Calculated properties

In2Se5 (100) surface (I4/m, no. 87), film 10.9 angstroms in thickness; DFT (r2SCAN); theoretical Eg 1.54 eV
CuPt4La2Si3 (C222, no. 21); vdW-DF3-opt1; electronic DOS in a window of about ±0.4 eV centered on the Fermi energy 0.533 states/eV per atom
Ga5IrTi (P4/mmm, no. 123), substitutional mercury on the gallium site (11-fold site), substitution level 1/20; hybrid DFT (HSE06) (remark: doubtful: the cells may differ in a second way, such as a distortion that only some of them made, so their differences needn't come from the stated change); electronic DOS in a window of about ±0.4 eV centered on the Fermi energy 0.234 states/eV per atom
kyanite (Al2SiO5) (P-1), Fe substituting for Si (site 2 of 2), 1 in 4; r2SCANh; theoretical widest DOS gap near the Fermi level EF 2.885 eV; theoretical occupied-unoccupied gap 1.509 eV; total magnetization of the cell 4 μ_B; largest local magnetic moment (spin contribution) 3.397 μ_B; vs observed: undoped Al2SiO5 (kyanite, P-1): band gap = 9.4 eV (300 K, normal-incidence specular reflectance)
Ca2GeS4 (P2_1, no. 4); r2SCAN+D3(BJ); theoretical widest DOS gap near the Fermi level EF 2.856 eV; theoretical occupied-unoccupied gap 2.856 eV
Li3LaAs2 (P-3m1), (10-10) surface, 14.9 Å film; DFT (r2SCAN); theoretical Eg 0.72 eV
Pd4Ru2Os (C2/m, no. 12); BEEF-vdW; theoretical Eg 0.00 eV
Ga3AgAu4Sr2 (C222, no. 21); DFT-PBEsol; electronic DOS in a window of about ±0.4 eV centered on the Fermi energy 0.424 states/eV per atom
Sc2Se3 (P-31c), neutral Se interstitial, 40-atom cell, Se-rich; hybrid DFT (HSE06) (remark: doubtful: it includes the strain energy of another functional's geometry); E_form 1.58 eV
Bi2NiF8 (C2/m, no. 12), two-dimensional structure, 1 layer thick; HISS (remark: not the ground state); ionization potential 9.90 eV
Ni5Ta (P-1, no. 2); DFT (r2SCAN); average volume per atom 11.5 A^3/atom
PtCa2O4 (Pbam, no. 55), neutral platinum antisite on the calcium site, vs. pure elements, 28 atoms/cell; DFT-PBEsol; E_form 6.51 eV
NbSe2Br2 (C2/m), sheet, 2 layers; HISS+SOC; theoretical Eg 2.39 eV
RhRu4Sc5 (P4/mmm, no. 123), substitutional niobium on the scandium site (site 2 of 3), substitution level 1/20; rMS-RPBEl; electronic DOS in a window of about ±0.4 eV centered on the Fermi energy 0.693 states/eV per atom
CuPtZr4 (P4/mmm, no. 123), substitutional aluminum on the platinum site, substitution level 1/4; DFT (r2SCAN); substitution energy 1.83 eV
PbGeI4 (C2/m), sheet, 3 layers; hybrid DFT (HSE06); electron effective mass m* 0.24 m_0
GaCu3Sc2 (R-3m, no. 166), substitutional cadmium on the gallium site, substitution level 1/4; N12; electronic DOS in a window of about ±0.4 eV centered on the Fermi energy 0.875 states/eV per atom
PdCo2Sc3 (P4/mmm, no. 123); SevenNet-0 (machine-learned potential); average volume per atom 16.3 A^3/atom
AgNCO (R-3, no. 148), neutral carbon antisite on the nitrogen site, 24 atoms per supercell; r2SCAN50 (remark: doubtful); theoretical widest DOS gap near the Fermi level EF 4.625 eV
Al3Ga2N2P3 (P1, no. 1), substitutional germanium on the aluminum site (site 2 of 3), substitution level 1/9; r2SCAN+D3(BJ) (remark: doubtful: it includes the strain energy of another functional's geometry); substitution energy 2.31 eV
InNi2Pu2 (100) surface (P4/mbm, no. 127), film 3.5 angstroms in thickness; hybrid DFT (HSE06) (remark: not the ground state); electronic DOS in a window of about ±0.2 eV centered on the Fermi energy 0.537 states/eV per atom; spin polarization ratio near the Fermi energy 27.89 %; largest local magnetic moment (spin contribution) 4.785 μ_B
In2Al3P2As3 (C2); DFT-PBEsol; average volume per atom 23.7 A^3/atom
Lu3Pd4 (R-3); DFT (r2SCAN); unit-cell parameter a 12.87 angstrom; c-axis lattice parameter 5.649 angstrom
SnHgAg2S3Te (Cm, no. 8); DFT (LDA); theoretical occupied-unoccupied gap 0.000 eV
La5Pt2Sn (Fmmm), Sr substituting for La (3-fold site), 1 in 20; HSE12s; electronic DOS in a window of about ±0.4 eV centered on the Fermi energy 0.808 states/eV per atom
FePt4Pd4 (I4/mmm), (110) surface, 5.8 Å film; DFT-PBEsol; electronic DOS in a window of about ±0.2 eV centered on the Fermi energy 1.220 states/eV per atom; spin polarization ratio near the Fermi energy -3.51 %; largest local magnetic moment (spin contribution) 3.283 μ_B
MoTa2Ge2Si4 (C2, no. 5), neutral silicon vacancy defect (next to 2 Ge, 3 Mo, 3 Si and 2 Ta), 27 atoms per supercell; rev-vdW-DF2; electronic DOS in a window of about ±0.4 eV centered on the Fermi energy 0.343 states/eV per atom
AlZn2PdPt2Ti3 (Amm2, no. 38), neutral platinum antisite on the zinc site, 27 atoms per supercell; r2SCAN+SOC; electronic DOS in a window of about ±0.4 eV centered on the Fermi energy 0.662 states/eV per atom
Ag3BrI2 (010) surface (Imm2, no. 44), film 13.5 angstroms in thickness; DFT-PBEsol; EA 4.33 eV
Ga2InTeSSe (Cm, no. 8); PET-OMat-S+D3(BJ) (machine-learned potential); average volume per atom 27.2 A^3/atom
Ni3IrSe8, two-dimensional structure; r2SCAN+SOC; electronic DOS in a window of about ±0.4 eV centered on the Fermi energy 0.411 states/eV per atom
ZrSe2 (P6_3mc, no. 186), two-dimensional structure, 4L; rev-vdW-DF2; theoretical Eg 0.16 eV; vs observed: ZrSe2 (P-3m1): band gap = 1.1 eV (film, doped, 1 layer, 300 K, ARPES)